compound  symmetry  system  method  V/N [Å³ per atom]  measured
TlSnF<sub>3</sub>  Pm-3m  -  SevenNet-l3i5 (machine-learned potential)  21.0  -
Hf<sub>2</sub>SnGeO<sub>8</sub>  Immm  -  DFT (PBE)  12.0  -
CdTiSb<sub>2</sub>  P3m1  -  DFT (PBE)  28.6  -
GaAl<sub>7</sub>N<sub>8</sub>  Pmm2  uniaxial strain ε = +1% along [001]  PET-MAD-S 1.6 (machine-learned potential)  10.6  -
YPt5  P6/mmm  -  MACE-MPA-0 (machine-learned potential)  18.4  -
Ba<sub>2</sub>ZrNbO<sub>6</sub>  P4/mmm  -0.8% (100) biaxial strain  DFT (PBEsol)  13.9  -
CsPtNiF<sub>5</sub>  Imma  -  PBE+U  17.1  -
NiCu<sub>3</sub>Al<sub>4</sub>  Pmmm  -  DFT (PBEsol)  12.6  -
β-Ti  -  -  DFT (PBEsol)  16.5  volume = 17.68 Å³/atom (298 K, diffraction)
LiRhNiBi  F-43m  -  DFT (PBE)  15.5  -
AlB<sub>3</sub>N<sub>4</sub>  P-6m2  at 6 gigapascals  PBE+D3(BJ)  9.1  -
GaInBN<sub>3</sub>  P3m1  -  SevenNet-l3i5 (machine-learned potential)  11.2  -
LaPt3B  P6/mmm  -1.6% biaxial strain in the (0001) plane  DFT (PBEsol)  16.6  -
Cs<sub>2</sub>AgYCl<sub>6</sub>  Fm-3m  -1% (001) biaxial strain  DFT-LDA  27.7  -
TaNbW<sub>2</sub>  P2/m  +2% (001) biaxial strain  MACE-MPA-0 (machine-learned potential)  17.3  -
MoSeTe  R3m  -2.4% (0001) biaxial strain  optB86b-vdW  22.0  -
IrNi<sub>3</sub>Si<sub>4</sub>  Pm  -0.75% (010) biaxial strain  DFT (PBEsol)  12.4  -
ZrAl  P4/mmm  uniaxial strain ε = +0.8% along [001]  vdW-DF-C09  19.1  -
TiGe<sub>2</sub>O<sub>6</sub>  C2  -  r2SCAN meta-GGA  15.1  -
SnSiGe<sub>2</sub>  R3m  uniaxial strain ε = +1.6% along [0001]  GFN1-xTB (tight binding)  25.5  -
Ir<sub>2</sub>Pt<sub>2</sub>AlAs  P4mm  -  LAK  16.2  -
Ga<sub>4</sub>S<sub>3</sub>Se<sub>3</sub>  P2/m  -  r²SCAN+D3(BJ)  20.7  -
delafossite CoPdO<sub>2</sub>  -  -  DFT (PBEsol)  10.1  -
Cu<sub>4</sub>Br<sub>3</sub>Cl  Pm-3m  -  GFN1-xTB (tight binding)  19.1  -